compound	space group	method	compression modulus [GPa]	experiment
As1 Cs1 O6 Te1	Imma	r²SCAN	146	-
Heusler Co2ZnGe	-	r²SCAN	187	-
Zr3Fe4Ge4	Immm	r²SCAN	140	-
lithium nitrate (LiNO3)	R-3c	r2SCAN+rVV10	51	bulk modulus 40 GPa
Mn5 O13 Sr5	P4/m	r2SCAN+U	134	-
Ba1 Mg2 N2	P-3m1	r2SCAN+rVV10	94	-
Al1 Hf4 N3	Pm-3m	r²SCAN	194	-
Ag1 Hf1 Rb1 Te3	P2_1/m	r2SCAN+rVV10	28	-
Te4 Ti5	I4/m	r²SCAN	41	-
Cu1 In1 Si1 Te4	I-4	r2SCAN+rVV10	38	-
Sr2FeO3Br	P4/nmm	r2SCAN+U+rVV10	57	-
Ca5 La3 Se8	R-3m	r²SCAN	59	-
alpha-silicon nitride	-	r2SCAN+rVV10	241	bulk modulus 248 GPa (α, polycrystal)
Al1 Cu4 Zn1	P3m1	r²SCAN	144	-
Ca5 H2 O6	P-3m1	r2SCAN+rVV10	72	-
Au1 Ga4 Rh5	R-3m	r²SCAN	202	-
Ca2 Cl7 Rb3	I4/mmm	r²SCAN	22	-
TaCo4Al3	I4/mmm	r²SCAN	197	-
Co4 Ga1 Ge1 Mn2	R-3m	r²SCAN	203	-
Li2MnWO6	R3	r2SCAN+U	157	-
Al2 F9 Mo1	P-3m1	r2SCAN+U	122	-
Ca1 Ni4 P3	Pnma	r²SCAN	117	-
potassium hexafluorophosphate (KPF6)	Fm-3m	r²SCAN	17	KPF6 (phase not stated): bulk modulus 15 GPa
Bi6 Nb1 O12	R-3	r²SCAN	76	-
Te2 V3	I4/mmm	r²SCAN	37	-
zinc metavanadate (ZnV2O6)	Pbcn	r2SCAN+U	162	ZnV2O6 (monoclinic ambient phase, C2/m): bulk modulus 129 GPa (300 K, high-pressure synchrotron powder XRD)
Al1 Ge1 V6	Pm-3	r²SCAN	184	-
tantalum hemicarbide (Ta2C)	Pbcn	r²SCAN	282	-
Ir1 Sb1 Zr1	F-43m	r²SCAN	162	-
Ta2NbTe6	C2/m	r2SCAN+rVV10	40	-
SrMn4O8	P21/c	r²SCAN	89	-
Mn4N3	P4/mmm	r²SCAN	149	-